- CuGaW$_2$O$_8$ (P2), biaxially strained by +1% in the (010) plane: GGA-PBE unit cell dimension a 4.715 Å, lattice parameter b 5.672 Å, lattice constant c 5.042 Å, D$_{calc}$ 7.747 g/cc, ⟨d$_{NN}$⟩ 1.908 Å, d$_{min}$(Ga–first shell) 1.999 Å
- body-centered cubic Mo: GGA-PBEsol unit cell dimension a 3.130 Å, D$_{calc}$ 10.39 g/cc, ⟨d$_{NN}$⟩ 2.711 Å, d$_{min}$(Mo–first shell) 2.711 Å, maximum first-shell Mo–neighbour separation r$_{max}$ 2.711 Å; vs lab value: a = 3.15 Å, density = 10.2 g/cm³ (bcc, 298 K)
- CoWP (Pnma), biaxially strained by -1.2% in the (001) plane: GGA-PBE unit cell dimension a 5.720 Å, lattice parameter b 3.714 Å, lattice constant c 6.824 Å, D$_{calc}$ 12.54 g/cc, ⟨d$_{NN}$⟩ 2.247 Å, d$_{min}$(Co–first shell) 2.174 Å
- TiZr2S6, sheet, -2.4% uniaxial strain in its plane, at right angles to a shortest lattice vector: GGA-PBEsol unit cell dimension a 3.573 Å, lattice parameter b 17.99 Å, ⟨d$_{NN}$⟩ 2.461 Å, vertical distance between the top and bottom atoms 3.001 Å, d$_{min}$(S–first shell) 2.398 Å, maximum first-shell S–neighbour separation r$_{max}$ 2.551 Å
- 18R-ZnS, -1% [0001] uniaxial strain: GGA-PBEsol unit cell dimension a 3.797 Å, lattice constant c 55.20 Å, D$_{calc}$ 4.226 g/cc, ⟨d$_{NN}$⟩ 2.313 Å, d$_{min}$(Zn–first shell) 2.311 Å, maximum first-shell Zn–neighbour separation r$_{max}$ 2.319 Å; vs lab value: unstrained ZnS (15R, R3m): a = 3.82, c = 46.8 Å (hexagonal axes); unstrained ZnS (wurtzite 2H, P63mc): density = 4.09 g/cm³ (X-ray density)
- Bi$_6$TeSe$_5$ (P3m1), biaxially strained by -1% in the (0001) plane: PBE+D3(BJ) unit cell dimension a 4.216 Å, lattice constant c 23.07 Å, D$_{calc}$ 8.310 g/cc, ⟨d$_{NN}$⟩ 2.946 Å, d$_{min}$(Bi–first shell) 2.868 Å, maximum first-shell Bi–neighbour separation r$_{max}$ 3.407 Å
- MnCo$_4$Ni$_3$ (P$\bar{4}$m2): GGA-PBEsol unit cell dimension a 3.506 Å, lattice constant c 6.904 Å, D$_{calc}$ 9.135 g/cc, ⟨d$_{NN}$⟩ 2.433 Å
- Hf$_2$Ti$_2$CN$_3$ (Cm), biaxially strained by +0.8% in the (001) plane: r²SCAN unit cell dimension a 10.39 Å, lattice parameter b 3.154 Å, lattice constant c 5.402 Å, D$_{calc}$ 9.653 g/cc, ⟨d$_{NN}$⟩ 2.186 Å, d$_{min}$(N–first shell) 2.186 Å
- K$_2$ZnVO$_4$ (Cmc2$_1$): PBE+U unit cell dimension a 6.018 Å, lattice parameter b 12.26 Å, lattice constant c 7.679 Å
- ordered Sc$_{0.6}$Ga$_{0.4}$N (R$\bar{3}$m): GGA-PBE unit cell dimension a 3.142 Å, lattice constant c 38.04 Å, D$_{calc}$ 5.274 g/cc, ⟨d$_{NN}$⟩ 2.205 Å
- ordered Ta$_{0.2}$Nb$_{0.8}$C (C2/m), -1.5% [010] uniaxial strain: GGA-PBEsol unit cell dimension a 10.49 Å, lattice parameter b 3.096 Å, lattice constant c 7.741 Å, D$_{calc}$ 9.319 g/cc, ⟨d$_{NN}$⟩ 2.209 Å, d$_{min}$(C–first shell) 2.203 Å
- ZrNBr, atomically thin sheet: LDA unit cell dimension a 3.566 Å, lattice parameter b 4.069 Å, ⟨d$_{NN}$⟩ 2.323 Å, vertical distance between the top and bottom atoms 5.878 Å, d$_{min}$(Br–first shell) 2.726 Å, maximum first-shell Br–neighbour separation r$_{max}$ 2.726 Å
- ordered Hf$_{0.25}$Zr$_{0.25}$Ti$_{0.5}$N (Pmmm), biaxially strained by -2.4% in the (100) plane: GGA-PBEsol unit cell dimension a 3.154 Å, lattice parameter b 4.278 Å, lattice constant c 6.067 Å, D$_{calc}$ 8.548 g/cc, ⟨d$_{NN}$⟩ 2.139 Å, d$_{min}$(Hf–first shell) 2.139 Å
- Ce$_4$AuPdCu$_2$ (Pmmm), under 2 GPa pressure: GGA-PBE unit cell dimension a 4.148 Å, lattice parameter b 6.356 Å, lattice constant c 6.347 Å, D$_{calc}$ 9.833 g/cc, ⟨d$_{NN}$⟩ 2.948 Å, d$_{min}$(Pd–first shell) 3.095 Å
- CoFe (Cmmm): GGA-PBEsol unit cell dimension a 2.777 Å, lattice parameter b 3.980 Å, lattice constant c 3.938 Å, D$_{calc}$ 8.755 g/cc, ⟨d$_{NN}$⟩ 2.410 Å, d$_{min}$(Fe–first shell) 2.410 Å; vs lab value: CoFe (wairauite, Pm-3m): density = 8.23 g/cm³ (calculated from X-ray cell)
- NaAlTe$_2$ (I4/mcm), under 1 GPa pressure: r²SCAN unit cell dimension a 8.160 Å, lattice constant c 6.804 Å, D$_{calc}$ 4.474 g/cc, ⟨d$_{NN}$⟩ 2.826 Å, ⟨d⟩ from the Al site to its 4 NNs 2.634 Å; vs lab value: NaAlTe2 (I4/mcm) at ambient pressure: a = 8.31 Å